Calculated properties

Formula & Symmetry & Case & Theory & Remark & Result & measured \\
\hline
Ni3Sn-type Ni3In & - & Bi_{Ni} defect, 1 in 18 & r2SCAN & doubtful: the average over energy may be far from the value at the Fermi level itself, and can even change the other way & density of electronic states g(E) within roughly 0.4 eV on either side of the Fermi level 0.891 states/eV per atom & - \\
PdAu2In & P4/mmm & Ni_{Au} defect, 1 in 16 & r2SCAN & - & density of electronic states g(E) within roughly 0.4 eV on either side of the Fermi level 0.396 states/eV per atom & - \\
TaSn2Se6 & - & two-dimensional crystal & HSE06 & - & density of electronic states g(E) within roughly 0.4 eV on either side of the Fermi level 0.167 states/eV per atom & - \\
LaPt2SnP & Cmme & As_{P} defect, 1 in 6 & r2SCAN & doubtful: the average over energy may be far from the value at the Fermi level itself, and can even change the other way & density of electronic states g(E) within roughly 0.4 eV on either side of the Fermi level 0.449 states/eV per atom & - \\
CoIn8 & P31m & Vac_{In}⁰ defect (next to 2 Co and 8 In), 27-atom cell & PBEsol & - & density of electronic states g(E) within roughly 0.4 eV on either side of the Fermi level 0.567 states/eV per atom & - \\
fcc Co & - & - & PBEsol+SOC & - & density of electronic states g(E) within roughly 0.4 eV on either side of the Fermi level 1.164 states/eV per atom; largest local magnetic moment (spin contribution) 1.631 Bohr magnetons; highest atom-resolved orbital moment mL in absolute value 0.073 Bohr magnetons & Co (cubic close-packed (fcc), nanocrystalline, Fm-3m): ordered moment = 1.8 μB (film, 21.6 nm, for Co, 300 K, SQUID magnetometry) \\
Ca4Au5In & P4/mmm & Au_{Ca}⁰ defect (14-fold site), 40-atom cell & PBEsol & - & density of electronic states g(E) within roughly 0.4 eV on either side of the Fermi level 0.492 states/eV per atom & - \\
Ti3Ta3C4Si2 & P-3m1 & neutral C vacancy (site 2 of 2), 48-atom cell & r2SCAN+rVV10 & - & density of electronic states g(E) within roughly 0.4 eV on either side of the Fermi level 0.358 states/eV per atom & - \\
AlBiS2 & C2/m & Sn_{Al} defect, 1 in 8 & r2SCAN+SOC & - & density of electronic states g(E) within roughly 0.4 eV on either side of the Fermi level 0.132 states/eV per atom & - \\
CuCr5Se8 & I-4m2 & Co_{Cr} defect (4-fold site), 1 in 10 & r2SCAN & - & density of electronic states g(E) within roughly 0.4 eV on either side of the Fermi level 0.261 states/eV per atom; near-EF spin polarization 76.50 %; total spin magnetic moment of the cell 29 Bohr magnetons; largest local magnetic moment (spin contribution) 3.404 Bohr magnetons & - \\
MgRuNiGa & F-43m & - & r2SCAN+rVV10 & - & density of electronic states g(E) within roughly 0.4 eV on either side of the Fermi level 0.403 states/eV per atom & - \\
ZrTaMo14 & Cmmm & - & PBEsol & - & density of electronic states g(E) within roughly 0.4 eV on either side of the Fermi level 0.562 states/eV per atom & - \\